DFT results

Crystal, Space group, Case, Method, Remark, Result, experiment
In5AlP4As2, "Pm, #6", "Se(P) defect (site 3 of 4), sublattice concentration 1/16", SG4, doubtful: it includes the strain energy of another functional's geometry, substitution energy -0.02 eV, -
ScAgCuAl, "F-43m, #216", "neutral Ag(Al) defect, 32 atoms/cell", vdW-DF-cx, -, density of states within about 0.4 eV of the Fermi level 0.444 states/eV per atom, -
Bi5Sb7, "Cm, #8", "neutral Sb(Bi) defect (site 1 of 3), 36 atoms/cell", PBEsol, -, mean outward shift of the defect site's first shell of neighbours -0.047 Å; largest shift of a host atom 0.073 Å, -
Li4GeO4, Cmcm, -, PBEsol, -, lattice constant a 7.782 Å; lattice constant b 7.328 Å; lattice constant c 6.045 Å; density 3.167 g/cm³; mean distance to the nearest neighbour 1.845 Å; mean distance from Ge to its 4 nearest neighbours 1.775 Å, "a = 7.76, b = 7.36, c = 6.05 Å (diffraction, on the paper's own axes)"